Simulation summary

[SevenNet-l3i5 (machine-learned potential)] Pb4ZnSeTe4 in I4/mmm: atomic volume = 34 A^3/atom
[PBEsol] Pb7SSe4Te2 in R-3m, +1.6% uniaxial strain along [11-20]: ΔE vs. the undeformed cell = 1.235 meV atom⁻¹, applied uniaxial stress (σ > 0 for tension) = 0.866 GPa
[PBEsol] Ag2AuSb4 in C2/m, under biaxial strain of +0.5% in the (001) plane: atomic volume = 24 A^3/atom
[r²SCAN] InGaNAs in Pm: atomic volume = 19 A^3/atom
[HSE06] ordered Nb0.5Ta0.5CuAl2 in C2: calculated band gap Eg = 0.0 eV
[HSE06] ordered Hf0.5Ti0.5Au in C2/m: DOS within ~0.2 eV of EF = 0.324 states/eV per atom, spin polarization ratio near the Fermi energy = -3.61 %, largest local magnetic moment (spin contribution) = 1.306 μB
[HSE06@PBE] GaAl5P4As2 in Cm, under biaxial strain of -1% in the (001) plane: calculated smallest valence-to-conduction band gap at the same k-point = 2.337 eV
[HSE06] RuIn3 in P42/mnm, [100] axis strained uniaxially by -2.4% (remark: doubtful: the k-points may have missed a band edge, or a crossing of bands): calculated band gap Eg = 0.5 eV
[PBEsol] BeHg3S4 in P-43m: Hill-averaged Poisson ratio = 0.348, polycrystalline longitudinal elastic wave velocity vl = 3.762 km/s, polycrystalline shear wave velocity = 1.814 km/s, Debye temperature from elastic wave velocities = 216.5 K, directionally averaged hole effective mass (harmonic mean) = 0.889 m₀
[SOGGA11] ordered HgSe0.8Te0.2 in R3m, under biaxial strain of +3% in the (0001) plane: atomic volume = 35 A^3/atom
[PBEsol] Sc3SnP2 in P63/mmc: C33 = 156.4 GPa, C44 = 69.32 GPa, Hill-averaged Poisson ratio = 0.236, polycrystalline longitudinal elastic wave velocity vl = 6.090 km/s, polycrystalline shear wave velocity = 3.579 km/s, Debye temperature from elastic wave velocities = 434.4 K
[MS-B86bl] HfZn3AlGa2 in P1 (remark: doubtful: it includes the strain energy of another functional's geometry): total energy with respect to the C2/m configuration with 67% unlike-atom pairs = 1.850 meV atom⁻¹
[PBEsol] Ti2Rh2Co2ZnAl in P-4m2, P-4m2 configuration, 100% heteroatomic pairs: atomic volume = 13 A^3/atom
[mBJ] SbVO4 in Cmc21: calculated band gap Eg = 1.9 eV
[rev-vdW-DF2] CeBr3 in Cmcm: density ρ = 5.273 g/cm^3, average nearest-neighbour interatomic distance = 2.982 Å, a = 4.131 Å, unit-cell parameter b = 12.59 Å, cell length c = 9.201 Å, avg. NN distance at the Ce site (8 neighbors) = 3.039 Å; vs observed: CeBr3 (P63/m): density 5.18 g/cm³
[PBEsol] Ge5Se7 in C2/m: E_form = -0.2 eV per atom
[r²SCAN] YFe2GeP in I4mm, +2.4% axial strain along [110] at fixed cross-section: calculated band gap Eg = 0.0 eV
[HSE06] Mo5Ge3 in I4/mcm, -1.5% uniaxial strain along [110]: calculated band gap Eg = 0.0 eV; vs observed: unstrained Mo5Ge3 (I4/mcm): band gap 0 eV (metallic, no gap)
[PET-OMAD-S (machine-learned potential)] TlCdSbBr6 in P312: E_form = -0.8 eV per atom
[PET-OMAD-S (machine-learned potential)] Au6ZnGa in P-6m2: frequency of the lowest Γ-point optical mode (negative values denote imaginary frequencies) = 23.00 cm^-1
[r²SCAN] LiBa4Bi3O12 in Im-3m: lowest photon energy hν with α ≥ 10 μm⁻¹ = 2.706 eV, optical reflectance for 589 nm light = 17.06 %, n(589 nm) = 2.370, extinction coefficient at 589 nm = 0.270, n(193 nm) = 2.186, extinction coefficient at 193 nm = 0.831
[DSH] Al2TeS4 in C2/m: calculated band gap Eg = 2.9 eV
[r²SCAN] rock-salt HfN in Fm-3m, [111] axis strained uniaxially by -1.2%: atomic volume = 12 A^3/atom; vs observed: unstrained HfN (Fm-3m): volume 11.53 Å³/atom (diffraction)
[HSE06+D3] C8H10 in P21/c, at a pressure of 2 GPa: calculated band gap Eg = 5.1 eV
[MACE-MPA-0 (machine-learned potential)] Fe3Co3Pt2Ni2 in P4mm: B0 = 205 GPa
[Hartree-Fock+SOC] KIrS2 in P-3m1: atomic volume = 22 A^3/atom
[rVV10] C14H16Cl2N2O6 in P-1: atomic volume = 9 A^3/atom; vs observed: volume 9.91 Å³/atom (180 K, diffraction)
[PBEsol+DMFT] Ti2ReSSe5 in Cm, cell parameters taken from Mo2ReSSe5: largest long-lived d-shell local moment in the paramagnetic state = 0.152 μB, max. instantaneous d moment = 1.543 μB, quasiparticle mass renormalisation = 1.075
[MACE-MPA-0+D3(BJ) (machine-learned potential)] SeO2 in Fm-3m: Debye temperature from elastic wave velocities = 370.7 K
[PET-OMAD-S (machine-learned potential)] Nb3Ru in Cmcm, under biaxial strain of +3% in the (001) plane: atomic volume = 17 A^3/atom
[r²SCAN+D3(BJ)] C3H6N10O3 in P1, at a pressure of 6 GPa: directionally averaged hole effective mass (harmonic mean) = 1.772 m₀
[PET-MAD-S 1.6 (machine-learned potential)] orthorhombic SrCuO2, at a pressure of 5 GPa: atomic volume = 14 A^3/atom